DFT results

Calculations on rock-salt SnTe (space group Fm-3m) with r²SCAN+D3 yield a cell volume per atom of 31.7 Å^3/atom. Measurements on it find a volume of 31.45 Å³/atom (diffraction). Calculations on LiGaO2 (space group Pna21) with optB88-vdW yield a cell volume per atom of 11.0 Å^3/atom. Experimentally, it has a volume of 10.75 Å³/atom (diffraction). With r2SCAN, we obtain for trigonal Ag2 Rb1 S4 Sb1 (space group P3₂21, no. 154) a cell volume per atom of 26.9 Å^3/atom. Experiment gives Ag2 Rb1 S4 Sb1 (P3221) a volume of 26.49 Å³/atom (diffraction). Calculations on monoclinic Cr1 F2 (space group P2₁/c, no. 14) with RPBE yield a cell volume per atom of 15.7 Å^3/atom. In experiments on it, the volume is 12.96 Å³/atom (diffraction). Calculations on orthorhombic Co₂Si with HSE06 yield a cell volume per atom of 11.1 Å^3/atom. As measured, it has a volume of 10.89 Å³/atom (diffraction). With rev-vdW-DF2, we obtain for GaF3 (space group R-3c) a cell volume per atom of 11.7 Å^3/atom. Experimentally, it has a volume of 11.77 Å³/atom (293 K, diffraction). With MS2, we obtain for L12 LiAl₃ a cell volume per atom of 15.9 Å^3/atom. With optB86b-vdW, we obtain for L12 YbIn₃ a cell volume per atom of 24.4 Å^3/atom. In the lab, it shows a volume of 24.51 Å³/atom (diffraction). Calculations on α-quartz-type GaAsO4 (space group P3121) with revTPSS yield a cell volume per atom of 14.3 Å^3/atom. Measurements on it find a volume of 13.63 Å³/atom (293 K, diffraction). Calculations on rock-salt RbCl (space group Fm-3m) with r²SCAN+D4 yield a cell volume per atom of 35.8 Å^3/atom. When it is measured, the volume is 35.63 Å³/atom (diffraction). With r²SCAN+D3, we obtain for perovskite NaOsO₃ a cell volume per atom of 10.7 Å^3/atom. With r2SCAN, we obtain for orthorhombic BaV₂O₆·H₂O (space group P2₁2₁2₁, no. 19) a cell volume per atom of 13.6 Å^3/atom. With r²SCAN+rVV10, we obtain for cubic Au3 Ba4 Ge20 (space group Pm3̄n, no. 223) a cell volume per atom of 23.3 Å^3/atom. In the lab, Au3 Ba4 Ge20 (Pm-3n) shows a volume of 23.32 Å³/atom (diffraction). With SCAN, we obtain for forsterite (Mg₂SiO₄) (space group Pnma, no. 62) a cell volume per atom of 10.2 Å^3/atom. Measurements on it find a volume of 10.37 Å³/atom (diffraction). Calculations on orthorhombic LaInO₃ (space group Pnma, no. 62) with revPBE yield a cell volume per atom of 14.8 Å^3/atom. In the lab, LaInO3 (Pnma) shows a volume of 13.97 Å³/atom (295 K, diffraction). Calculations on monoclinic Bi1 Mn1 O3 (space group C2/c, no. 15) with BLYP yield a cell volume per atom of 13.5 Å^3/atom. Calculations on antiferroelectric orthorhombic NaNbO₃ (space group Pbcm, no. 57) with optB86b-vdW yield a cell volume per atom of 11.9 Å^3/atom. Measurements on it find a volume of 11.92 Å³/atom (diffraction). Calculations on orthorhombic B1 Co1 (space group Pnma, no. 62) with vdW-DF2 yield a cell volume per atom of 8.2 Å^3/atom. Experimentally, it has a volume of 7.86 Å³/atom (diffraction). With r2SCAN, we obtain for rock-salt BaO (space group Fm3̄m, no. 225) a cell volume per atom of 21.3 Å^3/atom. Calculations on monoclinic As1 I1 Se1 (space group P2₁/c, no. 14) with rev-vdW-DF2 yield a cell volume per atom of 29.1 Å^3/atom. In experiments on it, the volume is 30.09 Å³/atom (diffraction). With vdW-DF2, we obtain for B2 HoRh a cell volume per atom of 21.3 Å^3/atom. In the lab, it shows a volume of 19.26 Å³/atom (diffraction). Calculations on Cr3Si-type Mo₃Al with SCAN yield a cell volume per atom of 15.0 Å^3/atom. Calculations on TeI4 (space group I41/amd) with HSE06+D3 yield a cell volume per atom of 39.7 Å^3/atom. With HSEsol, we obtain for tetragonal B4 Tb1 (space group P4/mbm, no. 127) a cell volume per atom of 10.0 Å^3/atom. In the lab, B4 Tb1 (P4/mbm) shows a volume of 10.22 Å³/atom (diffraction). Calculations on hexagonal Mn5Si3 (space group P63/mcm) with LDA yield a cell volume per atom of 10.6 Å^3/atom. In the lab, it shows a volume of 12.38 Å³/atom (diffraction). With r²SCANh, we obtain for D022 TaAl₃ a cell volume per atom of 15.6 Å^3/atom. As measured, TaAl3 (I4/mmm) has a volume of 15.75 Å³/atom (293 K, diffraction). With PBE+D3, we obtain for cubic Cd1 O1 (space group Fm3̄m, no. 225) a cell volume per atom of 13.2 Å^3/atom. Experimentally, it has a volume of 12.94 Å³/atom (diffraction). Calculations on Ca12Al14O33 (space group I-4) with BEEF-vdW yield a cell volume per atom of 15.1 Å^3/atom. With r²SCAN, at 300 K with vibrations, we obtain for dolomite CaMg(CO₃)₂ (space group R3̄, no. 148) a cell volume per atom of 10.8 Å^3/atom. In the lab, it shows a volume of 10.69 Å³/atom (diffraction). Calculations on rutile MnF₂ with PET-OMATPES (a learned potential that was trained on r²SCAN), at its own relaxed structure and not DFT's yield a cell volume per atom of 13.1 Å^3/atom. As measured, MnF2 (P42/mnm) has a volume of 13.11 Å³/atom (diffraction). With PBE0, we obtain for tetragonal BaC₂ a cell volume per atom of 23.0 Å^3/atom. With HSE06, we obtain for monoclinic LiBO₂ a cell volume per atom of 9.6 Å^3/atom. When LiBO2 (P21/c) is measured, the volume is 9.26 Å³/atom (diffraction).